PBEsol run on cubic BAs, (001) in-plane biaxial strain of +2.4% finished: calculated min. direct gap = 2.846 eV [measured: unstrained BAs (zinc blende, F-43m): smallest direct gap 4.12 eV (300 K, spectroscopic ellipsometry)]
PBE run on 3C-SiC (space group F-43m) finished: calculated min. direct gap = 4.546 eV [measured: smallest direct gap 6.0 eV (cubic, 300 K)]
PBEsol run on LiGaSi (space group F-43m) (remark: doubtful: the gap is so narrow that the bands may be crossed or inverted) finished: calculated min. direct gap = 1.265 eV
GLLB-SC run on cubic InP (space group F-43m), (111) in-plane biaxial strain of +0.75% finished: calculated min. direct gap = 1.307 eV [measured: unstrained InP (F-43m): band gap 1.34 eV (298 K)]
HSE06 run on rock-salt BaS, (001) in-plane biaxial strain of -1% finished: calculated min. direct gap = 3.180 eV [measured: unstrained BaS (NaCl structure, Fm-3m): smallest direct gap 3.94 eV (2 K, at X)]
PBE0@PBE run on GaBPSb (space group P3m1), +1.5% biaxial strain in the (0001) plane finished: calculated min. direct gap = 1.941 eV
PBEsol run on AlBP2 (space group P-4m2) finished: calculated min. direct gap = 0.591 eV
PBE0@PBE run on wurtzite ZnSe (space group P63mc) finished: calculated min. direct gap = 3.154 eV [measured: band gap 2.8 eV (wurtzite)]
LDA+SOC run on rock-salt BaSe (space group Fm-3m) finished: calculated min. direct gap = 1.802 eV [measured: smallest direct gap 3.66 eV (NaCl type, single crystal, 2 K, direct gap at X point)]
GW (G0W0@PBE) run on ordered Sc0.5Al0.5N (space group P4/mmm), +3.6% uniaxial deformation along [110] finished: calculated min. direct gap = 1.755 eV
HSE06@PBE run on YGaN2 (space group I-42d) finished: calculated min. direct gap = 3.726 eV
PBE run on alpha-quartz SiO2, +1% (0001) biaxial strain, out-of-plane dimension fixed finished: calculated min. direct gap = 5.954 eV [measured: unstrained SiO2 (P42/mnm): optical gap 8.75 eV (single crystal, 290 K, optical absorption threshold)]
PBE0@PBE run on ordered Ga0.5Al0.5N (space group P4/mmm), +0.75% uniaxial deformation along [110] finished: calculated min. direct gap = 4.046 eV
PBEsol run on BeZn2S2Se (space group P3m1), +3% biaxial strain in the (0001) plane, other dimensions held finished: calculated min. direct gap = 1.789 eV
PBEsol+D3(BJ) run on wurtzite AlN (space group P63mc) finished: calculated min. direct gap = 4.177 eV [measured: band gap 6.2 eV (adamantine, 300 K)]
PBE run on rhombohedral GeTe, (0001) in-plane biaxial strain of +1% finished: calculated min. direct gap = 0.734 eV
HSE06 run on ordered Ge0.25Si0.75 (space group P3m1), +1.6% (0001) biaxial strain, out-of-plane dimension fixed finished: calculated min. direct gap = 1.190 eV
HSE06@PBE run on LiI (space group Cmcm), in the unit cell of InI finished: calculated min. direct gap = 3.759 eV [measured: unstrained LiI (Fm-3m): band gap 5.9 eV]
PBE run on B2NP (space group P3m1) finished: calculated min. direct gap = 0.908 eV
PBE run on HgAl2Te4 (space group I-4) finished: calculated min. direct gap = 1.164 eV
GLLB-SC run on Cs2AgYBr6 (space group Fm-3m) finished: calculated min. direct gap = 5.825 eV
LDA run on MgZnSSe (space group P3m1), (0001) in-plane biaxial strain of -1% finished: calculated min. direct gap = 1.640 eV
GW (G0W0@PBE) run on BeTe (space group F-43m) finished: calculated min. direct gap = 4.714 eV [measured: smallest direct gap 4.1 eV (298 K)]
GW (G0W0@PBE) run on InGaAlN3 (space group P3m1), (0001) in-plane biaxial strain of -2.4% finished: calculated min. direct gap = 1.595 eV
HSEsol run on OsS2 (space group Pa-3), in the unit cell of FeS2 (remark: doubtful: the step to a band edge, which was taken from another method's bands, may not hold here) finished: calculated min. direct gap = 1.214 eV
LDA run on BN (space group P-6m2) finished: calculated min. direct gap = 4.269 eV [measured: BN (hexagonal (h-BN), P63/mmc): smallest direct gap 6.4 eV (film, 300 K, photocurrent spectroscopy)]
PBE0 run on rutile SnO2 (space group P42/mnm), (001) in-plane biaxial strain of -1% finished: calculated min. direct gap = 3.589 eV [measured: unstrained SnO2 (P42/mnm): band gap 3.5 eV (approximate)]
GW (G0W0@PBE) run on half-Heusler HfNiSn, +3.6% (001) biaxial strain, out-of-plane dimension fixed finished: calculated min. direct gap = 1.755 eV
GW (G0W0@PBE) run on Al2PSb (space group P-4m2), +1% uniaxial strain along [100] finished: calculated min. direct gap = 1.177 eV
PBE run on 3R-AgRhO2 finished: calculated min. direct gap = 0.754 eV
HSE06@PBE run on GaAlO3 (space group R3m), +0.5% biaxial strain in the (0001) plane finished: calculated min. direct gap = 3.650 eV [measured: GaAlO3 (alloy, R-3c): band gap 6.45 eV (film, XPS energy-loss onset)]
r2SCAN run on reidite (ZrSiO4) (space group I41/a) finished: calculated min. direct gap = 4.818 eV